optB86b-vdW predicts that neutral interstitial platinum in Hf2PtAl2 (space group P4/mbm) (40-atom cell) has a density of states within about 0.4 eV of the Fermi level of 0.357 states/eV per atom.
r2SCAN gives a neutral Co vacancy (next to 7 Fe and 1 Ge) in Fe5Co6Ge (space group Immm) (24-atom cell, from the pure elements) a formation energy of 1.74 eV.
HSE06 predicts that Bi substituting for Te in UAsTe (space group P4/nmm) (1 in 8) (remark: doubtful: the cells may be in different spin or electronic states, so their differences needn't come from the stated change) has a density of states within about 0.4 eV of the Fermi level of 0.338 states/eV per atom, a spin polarisation near the Fermi level of 44.08 %, a net spin moment of the cell of 18.66 μB and a largest spin moment on one atom of 2.502 μB.
r²SCAN+SOC predicts that a (1 1 0)-oriented Ti5WRu4 surface (space group P4/mmm) (8.6 Å film) has a work function of 4.63 eV.
HSE06 predicts that a (0 0 1)-oriented TaPt surface (space group Pmma) (19.9 Å film) has a density of states within about 0.2 eV of the Fermi level of 0.616 states/eV per atom.
HSE06 gives a neutral arsenic monovacancy in YNbAsO (space group P4/nmm) (32-atom cell) a density of states within about 0.4 eV of the Fermi level of 0.313 states/eV per atom.
MACE-MPA-0 (machine-learned potential) gives bismuth incorporated on the lead sublattice (site 3 of 3) in Pb5CdS6 (space group C2/m) (1 in 15) a substitution energy of 0.46 eV.
rMS-RPBEl gives a neutral arsenic monovacancy (site 1 of 2) in ordered InAs0.75Sb0.25 (space group I-42m) (32-atom cell, from the pure elements) (remark: doubtful: it includes the strain energy of another functional's geometry) a formation energy of 2.33 eV.
PBEsol predicts that Ni5Au (space group Cmmm) has a magnetic moment of 0.47 μB/atom.
LDA gives a sheet of NbPtSe2Te2 a density of states within about 0.4 eV of the Fermi level of 0.497 states/eV per atom.
LDA gives neutral interstitial hydrogen in caesium nickel bromide (CsNiBr3) (space group P63/mmc) (30-atom cell, from the pure elements) (remark: doubtful: it includes the strain energy of another functional's geometry) a formation energy of 0.11 eV.
PBEsol gives NiCuAl2 (space group Fm-3m) a density of states within about 0.2 eV of the Fermi level of 0.229 states/eV per atom, a mean Fermi velocity of 10.20 10⁵ m/s, a shear modulus (Hill average) of 66.53 GPa, a Young's modulus (Hill average) of 174.6 GPa, an elastic constant C11 of 192.0 GPa and an elastic constant C12 of 136.1 GPa.
HSE06 predicts that calcium monoselenide (CaSe) (space group P63/mmc) has a density of 3.078 g/cm³, a mean distance to the nearest neighbour of 2.899 Å and a mean distance from Ca to its 4 nearest neighbours of 2.910 Å. In experiments on CaSe (Fm-3m), the density is 3.82 g/cm³.
MS1 predicts that Y2CuSe (space group P21/m) has a density of states within about 0.4 eV of the Fermi level of 0.626 states/eV per atom.
HSE06 predicts that the (001) surface of YAgS2 (space group P-421m) (4.1 Å film) has an electron affinity of 3.14 eV.
PBEsol predicts that PdAuAgIn (space group I-4m2) has a formation energy of -0.28 eV/atom.
PBEsol gives a (1 0 0) slab of dilithium cyanamide (Li2CN2) (space group I4/mmm) (7.3 Å film) an ionization potential of 4.97 eV.
MACE-MPA-0 (machine-learned potential) predicts that PdPt2Ni5 (space group Cmmm) has a volume of 12.8 Å³/atom.
r2SCAN gives a (1 1 0)-oriented Y4ScCu5 surface (space group P4/mmm) (9.6 Å film) a work function of 3.27 eV.
PET-OMat-S (machine-learned potential) gives In3Al3NP5 (space group P3m1) a shear modulus (Hill average) of 39.19 GPa, a Young's modulus (Hill average) of 100.3 GPa, an elastic constant C11 of 133.8 GPa, an elastic constant C12 of 48.77 GPa, an elastic constant C13 of 41.49 GPa and an elastic constant C33 of 153.4 GPa.
r2SCAN gives gadolinium monosilicide (GdSi) (space group Pnma) a volume of 22.3 Å³/atom. When GdSi (Pnma) is measured, the volume is 22.12 Å³/atom (diffraction).
LDA gives a neutral H interstitial in LaNi6Si4 (space group P-6m2) (33-atom cell) a density of states within about 0.4 eV of the Fermi level of 0.555 states/eV per atom.
HSE06 gives Ti3Cr3CN5 (space group P3m1) (remark: not the ground state) a density of states within about 0.4 eV of the Fermi level of 0.151 states/eV per atom, a spin polarisation near the Fermi level of -15.29 % and a largest spin moment on one atom of 2.656 μB.
HSE06 predicts that Ca3Mg2Cu2As4 (space group P-3m1) has a calculated widest gap near the Fermi level of 0.959 eV and a calculated gap between filled and empty levels of 0.959 eV.